| Crystal | Space group | Case | experiment | Theory | Remark | Top optical phonon [cm⁻¹] |
|---|---|---|---|---|---|---|
| HfTi3Cu2 | P4mm | - | - | PET-OMat-S (machine-learned potential) | without LO-TO splitting | 292 |
| tetragonal ScNi₅Al₄ | P4/mmm | - | - | PBEsol | without LO-TO splitting | 369 |
| α-oxygen (O) | - | - | - | r²SCAN+D3(BJ) | without LO-TO splitting | 1612 |
| orthorhombic FeB₂ | Pnma | - | - | r2SCAN | without LO-TO splitting | 948 |
| loellingite FeAs₂ | - | - | - | r2SCAN | without LO-TO splitting | 338 |
| AlB2-type CrB2 | P6/mmm | +0.75% biaxial strain in the (11-20) plane | - | SOGGA | without LO-TO splitting | 955 |
| monoclinic Cu₂CdSnSe₃Te | Cm | -1.5% biaxial (010) strain at constant perpendicular cell length | - | BEEF-vdW | without LO-TO splitting | 211 |
| monoclinic Bi₂Te₂Se | P2₁/m | - | Bi2Te2Se (R-3m): highest zone-centre phonon = 157.7 cm⁻¹ (8 K, Raman scattering) | PBEsol | without LO-TO splitting | 154 |
| rhombohedral ordered MgS₀.₅Se₀.₅ | R3̄m | - | - | r2SCAN | without LO-TO splitting | 350 |
| hexagonal Pt₂Te | P6₃/mmc | uniaxial [11̄00] strain of +1.5% | - | r2SCAN | without LO-TO splitting | 163 |
| tetragonal Li₂TlGaS₄ | I4̄ | using the Li₂TlGaSe₄ cell parameters | - | PBEsol | without LO-TO splitting | 291 |
| orthorhombic BaCa₂O₃ | Immm | using the BaSr₂O₃ cell parameters | - | AM05 | without LO-TO splitting | 327 |